Calculated properties

| Compound | Symmetry | Case | Theory | Result | measured |
|---|---|---|---|---|---|
| orthorhombic Al5N2As3 | Imm2, no. 44 | - | MS2 | electronic DOS in a window of about ±0.2 eV centered on the Fermi energy 0.044 states/eV per atom | - |
| cubic ZnMo6Si | Pm-3, no. 200 | - | rev-vdW-DF2 | electronic DOS in a window of about ±0.2 eV centered on the Fermi energy 0.446 states/eV per atom | - |
| tetragonal Ga2Ba | I41/amd, no. 141 | - | WC | electronic DOS in a window of about ±0.2 eV centered on the Fermi energy 1.132 states/eV per atom | - |
| hexagonal ZnNi4As3 | P-6m2, no. 187 | - | LDA | electronic DOS in a window of about ±0.2 eV centered on the Fermi energy 0.622 states/eV per atom | - |
| hexagonal IrCe | P63/mmc, no. 194 | - | HSE06 | electronic DOS in a window of about ±0.2 eV centered on the Fermi energy 0.785 states/eV per atom; average vF 3.641 10⁵ m/s | - |
| tetragonal OsSc2Ca3 | P4/mmm, no. 123 | - | r²SCAN+SOC | electronic DOS in a window of about ±0.2 eV centered on the Fermi energy 0.817 states/eV per atom | - |
| tetragonal ZnCu2Ir | I4/mmm, no. 139 | - | HSE06 | electronic DOS in a window of about ±0.2 eV centered on the Fermi energy 0.381 states/eV per atom; average vF 6.127 10⁵ m/s | - |
| orthorhombic AlMo | Pmma, no. 51 | in the MoPt lattice | r2SCAN | electronic DOS in a window of about ±0.2 eV centered on the Fermi energy 0.534 states/eV per atom; average vF 5.659 10⁵ m/s; orientationally averaged unscreened plasma frequency 5.924 eV; direction-averaged resistivity scaling figure of merit (ρ0λ) 9.075 10⁻¹⁶ Ω m² | - |
| L12 Fe3Ge | - | - | BEEF-vdW | electronic DOS in a window of about ±0.2 eV centered on the Fermi energy 0.807 states/eV per atom; average vF 2.681 10⁵ m/s; DOS spin polarization near EF -34.25 %; max. atomic spin moment ms 2.251 μ_B | ordered moment 2.2 μB (for Fe, by magnetisation measurements) |
| AgCuAl4 | P4/mmm | on the lattice of AgCuGa4 | r²SCAN+D3(BJ) | electronic DOS in a window of about ±0.2 eV centered on the Fermi energy 0.229 states/eV per atom | - |
| hexagonal InPt3 | P63/mmc, no. 194 | - | PBEsol | electronic DOS in a window of about ±0.2 eV centered on the Fermi energy 0.829 states/eV per atom; relative energy vs. the Pm-3m polymorph 48.92 meV atom⁻¹ | - |
| tetragonal Pd2NbHf3 | P4mm, no. 99 | - | HSE06 | electronic DOS in a window of about ±0.2 eV centered on the Fermi energy 0.519 states/eV per atom | - |
| B2 InRh | - | (001) biaxial strain, ε∥ = -3%, ε⊥ = 0 | r2SCAN | electronic DOS in a window of about ±0.2 eV centered on the Fermi energy 0.401 states/eV per atom; average vF 5.471 10⁵ m/s; strain-induced change in total energy 33.17 meV atom⁻¹; mean in-plane stress (negative in compression) -11.88 GPa | - |
| infinite-layer CuCaO2 | - | (100) biaxial strain, ε∥ = +3%, ε⊥ = 0 | r2SCAN | electronic DOS in a window of about ±0.2 eV centered on the Fermi energy 0.178 states/eV per atom; average vF 6.694 10⁵ m/s; strain-induced change in total energy 17.64 meV atom⁻¹; mean in-plane stress (negative in compression) 7.466 GPa | - |
| orthorhombic Ir5Ta | Cmmm, no. 65 | (001) biaxial strain, ε = +1.5% | r²SCAN+rVV10+SOC | electronic DOS in a window of about ±0.2 eV centered on the Fermi energy 0.578 states/eV per atom; strain-induced change in total energy 12.08 meV atom⁻¹; mean in-plane stress (negative in compression) 8.743 GPa | - |
| rhombohedral Cu2RhBa | R3m, no. 160 | - | HSE12s+SOC | electronic DOS in a window of about ±0.2 eV centered on the Fermi energy 0.371 states/eV per atom; average vF 6.665 10⁵ m/s | - |